DFT results

Within r2SCAN meta-GGA, Ba$_{2}$Rh$_{2}$Sn (space group C2/c) is found to have a width of the hyperbolic region of 0.00 eV and an average interband contribution to Im(ε) in the 800–2500 nm range of 24.
Within r2SCAN+rVV10 shifted to the HSE06 gap, Ce$_{2}$GeAt$_{2}$ (space group P$\bar{3}$m1) is found to have a static refractive index n(0) of 3.18, a clamped-ion dielectric permittivity ε(∞) of 10.1, a refractive index at 589 nm of 3.10, a birefringence in the long-wavelength limit of 0.491, a birefringence at a wavelength of 589 nm of 0.756 and a direct optical absorption onset E$_{onset}$ at 1 μm⁻¹ of 0.74 eV.
La5NiZn4 (space group P4/mmm) was studied in r2SCAN meta-GGA, where its ΔE$_{f}$ equals -0.29 eV per atom.
Within r2SCAN meta-GGA, CaYNi$_{2}$Al$_{4}$ (space group Amm2) is found to have an average interband contribution to Im(ε) in the 800–2500 nm range of 29.
MgHf$_{3}$Co$_{4}$ (space group R$\bar{3}$m) was studied in r2SCAN meta-GGA, where its μ$_{0M}$ equals 0.21 T and its spin polarisation P(E$_{F}$) equals 64 %.
Within r2SCAN+U, Cu$_{2}$RhO$_{2}$(SeO$_{4}$) (space group C2/c) is found to have a minimum Se–O interatomic distance of 1.70 Å, a minimum Cu–O interatomic distance of 1.91 Å and a minimum Rh–O interatomic distance of 1.97 Å.
Within r2SCAN meta-GGA, TiV$_{5}$W$_{2}$ (space group I4/mmm) is found to have a minimum Ti–V interatomic distance of 2.65 Å, a V–V nearest-neighbor distance of 2.65 Å and a minimum V–W interatomic distance of 2.65 Å.
Within r2SCAN+rVV10 shifted to the HSE06 gap, PbRuCl$_{6}$ (space group C2/m) is found to have a calculated excess of the optical onset over the energy gap of 0.00 eV, a direct optical absorption onset E$_{onset}$ at 10 μm⁻¹ of 2.41 eV, a direct absorption coefficient at 589 nm of 0.00 per μm and an ideal solar cell efficiency for a 0.5 μm thick absorber with direct absorption only of 21.2 %.
CsPbHgBr3 (space group C2/m) was studied in r2SCAN+rVV10, where its minimum Pb–Br interatomic distance equals 2.84 Å, its Hg–Hg nearest-neighbor distance equals 3.31 Å and its minimum Cs–Br interatomic distance equals 3.63 Å.
In the lab, Ba2ScTaO6 (Fm-3m) shows a band gap of 4.66 eV (powder, diffuse reflectance). cubic double perovskite Ba$_{2}$ScTaO$_{6}$ was studied in HSE06 hybrid DFT, where its calculated minimum direct band gap equals 4.68 eV, its calculated band gap with SOC equals 4.61 eV and its calculated direct band gap with SOC equals 4.61 eV.
Pt$_{6}$InAs (space group P4/mmm) was studied in r2SCAN meta-GGA, where its ΔE$_{f}$ equals -0.20 eV per atom.
Within r2SCAN meta-GGA, Bi$_{2}$O$_{3}$(SeO$_{4}$) (space group P1) is found to have a minimum Se–O interatomic distance of 1.62 Å and a minimum Bi–O interatomic distance of 2.06 Å.